Calculated properties

CrMn2Ga (space group Fm-3m); DFT-HSE06 (remark: doubtful); calculated energy gap 0.00 eV
delta′-Ti2N (space group I41/amd, #141), +1% (001) biaxial strain; GFN1-xTB (tight binding); volume per atom 12.3 Å³ per atom [experiment: unstrained Ti2N (I41/amd): volume = 12.58 Å³/atom (diffraction)]
silver zinc iodide (Ag2ZnI4) (space group I-4, #82); HISS+SOC; calculated direct band gap 3.257 eV; hole effective mass (harmonic mean over directions) 0.502 m_0; G_VRH 6.61 GPa; Hill Young's modulus E_H 17.03 GPa; C11 20.73 GPa; C12 13.30 GPa
Cd2SnGeBr8 (space group P-1, #2); rVV10; G_VRH 9.10 GPa; Hill Young's modulus E_H 23.83 GPa; highest phonon frequency at q = 0 for the cell used in the calculation 166.0 cm^-1; E_mix (ref. CdGeBr4 and CdSnBr4, both C2/m) 2.793 meV per atom; ν (Hill average) 0.310
Mg2Er (space group Fd-3m); PBEsol+SOC; calculated energy gap 0.00 eV
intermetallic CdSc4Zr (space group P4/mmm, #123); HISS; average DOS within approximately ±0.4 eV of the Fermi level 0.959 states/eV per atom
HfS2Cl2 (space group P-1); r²SCAN+D3(BJ); hole effective mass (harmonic mean over directions) 2.353 m_0; highest phonon frequency at q = 0 for the cell used in the calculation 553.7 cm^-1
magnesium cadmium telluride (Mg4CdTe5) (space group I-4m2, #119); TM; hole effective mass (harmonic mean over directions) 0.434 m_0
Na2GeMoN4 (space group I-4, #82), -0.8% [001] uniaxial strain; DFT-HSE06; calculated energy gap 2.85 eV
In5N3As2 (space group R3m); DFT (LDA) (remark: doubtful: it includes the strain energy of another functional's geometry); E_form 0.01 eV atom⁻¹
tungsten iridium germanide (WIrGe) (space group F-43m, #216); vdW-DF3-opt2; average DOS within approximately ±0.2 eV of the Fermi level 0.784 states/eV per atom; average band velocity magnitude at E_F 3.501 10⁵ m/s
rubidium tin phosphide (RbSnP) (space group R3m, #160); DFT-HSE06; m_e* 0.14 m_0
Zr4CN3 (space group I4/mmm); DFT-PBEsol; room-temperature resistivity 13.3 μΩ·cm
Ba2CdB2O6 (space group C2/m, #12), under uniaxial strain of +3% in the [010] direction, other dimensions fixed; DFT-r2SCAN; calculated direct band gap 3.862 eV
Al3N2P (space group Imm2), -0.8% biaxial strain in the (001) plane; DFT-r2SCAN; volume per atom 13.0 Å³ per atom
Sr2ScPO6 (space group Fm-3m, #225); DFT-r2SCAN; ε(0) 21.4
barium aluminum tantalum oxide (Ba2AlTaO6) (space group Fm-3m, #225), +1.5% [001] uniaxial strain; DFT-r2SCAN; calculated energy gap 4.02 eV
CaOCl (space group C2/m, #12); HSE06+D3; unit-cell edge length a 6.234 Å; b lattice parameter 4.367 Å; c-axis length 8.781 Å; crystal density 2.550 g/cm3; average nearest-neighbor distance 2.194 Å; β (conventional cell) 94.17 degrees
SiS2 (space group P42/nmc); rev-vdW-DF2; volume per atom 20.8 Å³ per atom [experiment: SiS2 (I-42d): volume = 21.34 Å³/atom (diffraction)]
zinc antimonide (ZnSb2) (space group Immm, #71); DFT-HSE06; volume per atom 24.7 Å³ per atom
scandium aluminum oxide (ScAlO3) (space group R-3, #148), lattice parameters set to GaAlO3 values; DD-RSH-CAM; calculated energy gap 8.63 eV
hafnium tin platinum selenide (Hf2SnPtSe8) (space group P2/m, #10), -1.2% [100] uniaxial strain; DFT (LDA); calculated energy gap 0.00 eV
strontium magnesium oxide (SrMgO2) (space group P3121, #152); DFT-HSE06; calculated energy gap 4.81 eV
Cd5S3Te2 (space group R3m, #160); DFT-r2SCAN; volume per atom 29.1 Å³ per atom